DFT results

formula	space group	system	measured	theory	remark	result
LaZnSi	P-6m2	-	-	HSE06	without LO-TO splitting	highest Γ-point phonon frequency 321 cm⁻¹
Y₂Ga₂Se	C2/m, #12	-	-	r2SCAN+SOC	-	calculated band gap Eg 0.00 eV
MgGa₂Se₃Te	P1, #1	+0.75% uniaxial deformation along [010]	-	vdW-DF2	-	average volume per atom 30.3 Å³ per atom
Y3GaO6	Cmc21	at 4 GPa	Y3GaO6 (Cmc21) at ambient pressure: band gap = 5.49 eV (powder, UV-visible absorption)	N12	-	calculated direct band gap 4.321 eV
InAl₃P₃Sb	Pmm2, #25	-	-	DD-PBE0	-	calculated band gap Eg 1.55 eV
TaW₄	R3̄m, #166	(112̄0) plane strained biaxially by +1%	-	r2SCAN	-	average volume per atom 16.4 Å³ per atom
TaRh₂	P6₃/mmc, #194	-	-	HISS+SOC	-	DOS near EF (about ±0.2 eV) 0.541 states/eV per atom
InB₃AsSb₃	P3m1, #156	-	-	TASK	-	calculated band gap Eg 0.00 eV
ScSbSe	P4/nmm, #129	+4.5% strain along [001], no Poisson relaxation	-	HSE06	without LO-TO splitting	highest Γ-point phonon frequency 250 cm⁻¹
ScGaAl₂N₄	Cmmm, #65	+1.2% uniaxial deformation along [100]	-	PBE0	-	calculated band gap Eg 4.17 eV
RuN2	Pnnm	+4.5% uniaxial strain along [001]	-	r2SCAN	doubtful: the average over energy may be far from the value at the Fermi level itself, and can even change the other way	DOS near EF (about ±0.2 eV) 0.396 states/eV per atom
CaAuZn2Si	I4mm	-3.6% uniaxial strain along [100]	-	HSE06	without LO-TO splitting	highest Γ-point phonon frequency 332 cm⁻¹
CdGaAsS	R3m, #160	-	-	r2SCAN	-	average volume per atom 23.9 Å³ per atom
In4LaY	F-43m	-	-	r2SCAN	-	mass density 7.246 g/cm^3; average nearest-neighbor distance 3.203 Å; cell parameter a 8.572 Å; In-site bond length averaged over the 6 nearest neighbours 3.031 Å
MnPd2PtO6	Cmmm	-	-	r2SCAN	-	ΔHf -0.89 eV per atom
IrPdCuGa	F4̄3m, #216	-	-	r2SCAN	-	cell parameter a 5.995 Å; mass density 13.32 g/cm^3; average nearest-neighbor distance 2.596 Å
rock-salt ScS	Fm-3m	-	-	PBEsol	without LO-TO splitting	highest Γ-point phonon frequency 326 cm⁻¹
OsOCl₂	Immm, #71	-	-	HSE06+D3(BJ)	-	ΔHf -0.68 eV per atom
BaPtTe	P6̄m2, #187	-	-	PET-OMat-S (machine-learned potential)	-	lowest zone-center optical phonon frequency (negative if imaginary) 47.74 cm⁻¹
Cs₂AgAuTiS₄	C222, #21	at p = 1 GPa	-	HSE06	-	calculated band gap Eg 2.13 eV
Co₂ZnGe	Cmmm, #65	-	-	MACE-MPA-0 (machine-learned potential)	-	average volume per atom 11.9 Å³ per atom
Mg2Cd2HgTe5	R3m	-	-	PBEsol+U	-	electron band mass 0.06 m₀
Mg₂Zn₃Se₂Te₃	R3m, #160	-	-	PBEsol	-	electron band mass 0.14 m₀
Rb₂SeCl₄I₂	I4/m, #87	-	-	WC	doubtful	hole conductivity effective mass (directional harmonic mean) 1.373 m₀
Ti₄CoPd	P4/mmm, #123	-	-	PBEsol	without LO-TO splitting	highest Γ-point phonon frequency 327 cm⁻¹
MgCdO₂	R3m, #160	(0001) plane strained biaxially by +2.4%	-	r2SCAN	doubtful: two programs disagree under PBEsol	c-axis lattice thermal conductivity at 300 K 15.73 W/mK
orpiment (As₂S₃)	-	-	-	rVV10	without LO-TO splitting	highest Γ-point phonon frequency 369 cm⁻¹
Au₂ZnSiS₄	Pmn2₁, #31	(001) plane strained biaxially by -1.2%	-	r2SCAN0	-	calculated band gap Eg 3.40 eV
CdMgSSe	R3m, #160	+1.5% biaxial strain in (0001), no Poisson relaxation	-	MS-PBEl	-	calculated band gap Eg 1.59 eV
Ag₂SiTe₃	C2/c, #15	-	-	HSE06	-	mass density 5.412 g/cm^3; average nearest-neighbor distance 2.604 Å; cell parameter a 12.54 Å; length of lattice vector b 8.127 Å; c-axis lattice parameter 7.617 Å; conventional-cell β 97.83 degrees
Mo₄SiGe	I422, #97	-	-	HSE06	-	average volume per atom 14.7 Å³ per atom
ZnScGaSe₃Te	P1, #1	-	-	r2SCAN	doubtful	hole conductivity effective mass (directional harmonic mean) 1.627 m₀